formula  space group  experiment  method  remark  result
CaIn2P2  P63/mmc  -  HSE06  -  calculated E<sub>g</sub> (direct) 1.34 eV
Sr<sub>2</sub>YTaO<sub>6</sub>  P2<sub>1</sub>/c  optical gap = 4.7 eV (at room temperature, from the onset of optical absorption), band gap = 4.7 eV (powder, diffuse reflectance)  HSE06  -  calculated E<sub>g</sub> (direct) 5.53 eV; calculated band gap in the presence of spin-orbit coupling 5.46 eV
pyrochlore Y<sub>2</sub>Pt<sub>2</sub>O<sub>7</sub>  -  -  HSE06  -  calculated E<sub>g</sub> (direct) 3.61 eV; calculated band gap in the presence of spin-orbit coupling 3.08 eV
ZnAlSbTe  R3m  -  HSE06+D3  -  calculated E<sub>g</sub> (direct) 2.16 eV; calculated band gap in the presence of spin-orbit coupling 1.91 eV; crystal density 5.10 g cm⁻³; decomposition energy ΔE<sub>d</sub> (compound minus competing phases) 11 meV/atom
cinnabar-type HgSe  -  HgSe (F-43m): band gap = 0.0 eV (zero-gap material), density = 8.26 g/cm³ (298 K)  HSE06+D3  -  calculated E<sub>g</sub> (direct) 1.35 eV; crystal density 9.29 g cm⁻³; decomposition energy ΔE<sub>d</sub> (compound minus competing phases) -163 meV/atom
Bi3W2AsO12  P1  -  HSE06  -  calculated E<sub>g</sub> (direct) 3.57 eV
Cu<sub>2</sub>HgSiSeS<sub>3</sub>  Cm  -  r2SCANh  -  calculated E<sub>g</sub> (direct) 1.27 eV; calculated band gap in the presence of spin-orbit coupling 1.26 eV; crystal density 5.52 g cm⁻³; decomposition energy ΔE<sub>d</sub> (compound minus competing phases) 19 meV/atom
Hf<sub>2</sub>(PO<sub>4</sub>)<sub>2</sub>(SeO<sub>4</sub>)  Pc  -  HSE06  -  calculated E<sub>g</sub> (direct) 5.60 eV
Zn<sub>2</sub>SnSe<sub>4</sub>  I-42m  -  HSE06  -  calculated E<sub>g</sub> (direct) 1.99 eV; calculated band gap in the presence of spin-orbit coupling 1.87 eV
Gd2MoO6  I41/acd  Gd2MoO6 (C2/c): band gap = 3.28 eV (powder, absorption edge from reflection spectrum)  r2SCAN+U  -  calculated E<sub>g</sub> (direct) 2.90 eV; calculated band gap in the presence of spin-orbit coupling 2.79 eV
MgCdTe<sub>2</sub>  P-4m2  -  HSE06  -  calculated E<sub>g</sub> (direct) 2.31 eV
chalcopyrite CdGeP<sub>2</sub>  I-42d  band gap = 1.72 eV (chalcopyrite, 300 K, direct, undoped)  HSE06  -  calculated E<sub>g</sub> (direct) 1.67 eV
Bi2SnTe4  R-3m  density = 7.49 g/cm³ (trigonal, calculated from lattice parameters)  HSE06+D3  -  calculated E<sub>g</sub> (direct) 0.62 eV; crystal density 7.78 g cm⁻³; decomposition energy ΔE<sub>d</sub> (compound minus competing phases) -1 meV/atom
K<sub>2</sub>SO<sub>3</sub>  P-3m1  -  HSE06  -  calculated E<sub>g</sub> (direct) 6.61 eV
ZnBeSe<sub>2</sub>  I-42d  -  HSE06  -  calculated E<sub>g</sub> (direct) 3.61 eV
CuMg<sub>3</sub>O<sub>4</sub>  Pm-3m  -  HSE06  -  calculated E<sub>g</sub> (direct) 1.62 eV
SrZnAsF  P4/nmm  -  HSE06  -  calculated E<sub>g</sub> (direct) 1.50 eV; crystal density 5.28 g cm⁻³; decomposition energy ΔE<sub>d</sub> (compound minus competing phases) -4 meV/atom
FeB<sub>2</sub>  Pnma  -  HSE06  -  calculated E<sub>g</sub> (direct) 1.40 eV
Na<sub>2</sub>HgI<sub>4</sub>  I-42m  -  HSE06  -  calculated E<sub>g</sub> (direct) 2.88 eV; calculated band gap in the presence of spin-orbit coupling 2.65 eV
Tm<sub>2</sub>Si<sub>2</sub>O<sub>7</sub>  C2/m  -  HSE06  4f levels left out  calculated E<sub>g</sub> (direct) 6.65 eV; calculated band gap in the presence of spin-orbit coupling 6.65 eV
Ag<sub>2</sub>CrF<sub>8</sub>  P-1  -  HSE06  -  calculated E<sub>g</sub> (direct) 2.82 eV
CaGeO<sub>3</sub> perovskite  Pnma  -  HSE06  -  calculated E<sub>g</sub> (direct) 3.95 eV; calculated band gap in the presence of spin-orbit coupling 3.87 eV
NbO(AsO<sub>4</sub>)  Pnma  -  HSE06  -  calculated E<sub>g</sub> (direct) 3.96 eV
AgInGeSe<sub>4</sub>  I-4  -  HSE06  -  calculated E<sub>g</sub> (direct) 1.86 eV